* Pd2AuTe6 in P-31m: GGA-PBEsol heat of formation -0.28 eV per atom
* Na2SeS in P6_3mc, -0.8% biaxial strain in the (10-10) plane: GLLB-SC (remark: doubtful) hole effective mass (harmonic mean over directions) 1.046 m0
* Cd7S5SeTe in R3m, at 6 GPa: HSE calculated electronic band gap 0.00 eV
* Cu2SiSe3 in Cc: r²SCAN calculated density 5.248 g/cm3, average nearest-neighbor distance ⟨dNN⟩ 2.322 Å, a-axis length 6.677 Å, length of lattice vector b 11.73 Å, cell length c 6.679 Å, ∠(a, c) of the conventional cell 108.5 deg; vs observed: density 5.15 g/cm³ (β, monoclinic), a = 6.669, b = 11.797, c = 6.633 Å (single crystal, single-crystal X-ray diffraction, on the paper's own axes)
* Sc3SnC2 in P6_3/mmc: GGA-PBEsol (remark: without LO-TO splitting) highest Γ-point phonon frequency 566 cm⁻¹
* Mg2Y6N in Fm-3m, -2.4% biaxial strain in the (001) plane, other dimensions held: GGA-PBEsol mean density of states in a window of roughly ±0.2 eV centred on EF 1.162 states/eV per atom, strain energy 12.38 meV per atom, avg. in-plane stress (+ = tension) -3.303 GPa
* Sc2AlGaN4 in Pm, at 10 GPa: GGA-PBEsol average electron effective mass 0.61 m0
* MoCo7 in Pmmm: GAM (remark: doubtful: it includes the strain energy of another functional's geometry) heat of formation 0.14 eV per atom